DFT results

compound & space group & system & experiment & method & remark & result \\
\hline
Ca$_{2}$Sn$_{5}$Te$_{8}$ & P4/mmm & (101) surface plane & - & r²SCAN+rVV10 & - & E$_{surf}$ 0.37 J/m^2 \\
Li$_{2}$PtAl$_{2}$ & R$\bar{3}$m & - & - & GGA-PBEsol & - & net magnetic moment μ 0.00 μ_B/atom \\
La$_{3}$MnSi$_{5}$ & P$\bar{6}$2m & - & - & r²SCAN & - & compression modulus 86 GPa \\
Mo$_{19}$Si$_{5}$B$_{16}$ & Pmm2 & - & - & r²SCAN & - & ΔE$_{f}$ -0.48 eV atom⁻¹ \\
V$_{6}$ReFe & I4/mmm & (104) surface plane & - & r²SCAN & - & E$_{surf}$ 3.07 J/m^2 \\
TiRu$_{4}$Ta$_{3}$O$_{16}$ & Pmm2 & - & - & r²SCAN & - & ΔE$_{f}$ -2.22 eV atom⁻¹ \\
LaAlSi & I41md & - & - & r²SCAN & - & ΔE$_{f}$ -0.74 eV atom⁻¹ \\
Na$_{2}$Si$_{7}$As$_{6}$ & P2$_{1}$/m & - & - & r²SCAN+rVV10 & - & shear modulus of elasticity 21 GPa; Young's modulus of elasticity 53 GPa \\
yttrium zirconate pyrochlore & - & (211) surface plane & - & GGA-PBEsol & - & E$_{surf}$ 1.53 J/m^2 \\
Yb$_{3}$SiO & Pnma & - & volume = 21.21 Å³/atom (diffraction) & r²SCAN+rVV10 & - & volume 19.7 A^3/atom \\
Dy$_{2}$Mn$_{3}$Sb$_{3}$O$_{14}$ & C2/m & - & - & r²SCAN+U & - & volumetric mass density 6.76 g/cm3; E$_{hull}$ (compound itself excluded from the hull) 36 meV atom⁻¹ \\
CaAc$_{2}$ZrTe$_{6}$ & P2$_{1}$/c & - & - & rev-vdW-DF2 & - & ΔE$_{f}$ -1.39 eV atom⁻¹ \\
BaCo$_{3}$O$_{6}$ & Cmcm & - & - & r²SCAN+rVV10 & the magnetic order is undecided & net magnetic moment μ 0.00 μ_B/atom \\
Ti$_{2}$CdN & C2/m & - & - & r²SCAN & - & calculated VBM–CBM gap 0.00 eV \\
Na5InO4 & Pmmn & - & - & r²SCANh & - & calculated minimum direct band gap 3.14 eV; bandgap calculated with spin–orbit coupling (SOC) 3.13 eV; volumetric mass density 3.24 g/cm3 \\
SnTe & P213 & interstitial H & - & the study of a defect (r²SCAN+rVV10, against HSE06's band edges) & - & E$_{form}$ (mid-gap Fermi level, growth conditions favoring the defect) 1.49 eV \\